{"compound": "AlB₂", "space_group": "P6/mmm, No. 191", "method": "DFT (PBE)", "remark": "without LO-TO splitting", "maximum zone-center phonon frequency (no LO-TO splitting) [1/cm]": 974, "expt.": "highest zone-centre phonon 980 cm⁻¹ (hexagonal AlB2-type, Raman scattering)"}
{"compound": "cubic perovskite BaVO₃", "method": "DFT (PBE)", "remark": "doubtful", "net spin moment [μ_B/atom]": 0.1}
{"compound": "Ti₂Nb₃CN₄", "space_group": "Immm, No. 71", "method": "PET-OMAD-S (machine-learned potential)", "ΔHf [eV atom⁻¹]": -1.4}
{"compound": "Cd2SSe", "space_group": "R-3m", "system": "+0.8% biaxial strain in the (0001) plane", "method": "DFT (PBE)", "ε⊥ (normal to the (0001) plane) [%]": -0.701}
{"compound": "TaO2F", "space_group": "P42/mmc", "system": "at 1.5 GPa", "method": "DFT (PBE)", "volume change [%]": -0.807}
{"compound": "CuO", "space_group": "P4₂/mmc, No. 131", "method": "DFT (r2SCAN)", "V/N [Å³ per atom]": 11, "expt.": "CuO (C2/c): volume 10.13 Å³/atom (diffraction)"}
{"compound": "FePtPd₂Ni₄", "space_group": "Pmm2, No. 25", "system": "(010) in-plane biaxial strain of +1%", "method": "DFT (PBEsol)", "V/N [Å³ per atom]": 12}
{"compound": "Cd₄HgSe₂Te₃", "space_group": "Imm2, No. 44", "method": "DFT (PBEsol)", "ΔHf [eV atom⁻¹]": -0.4}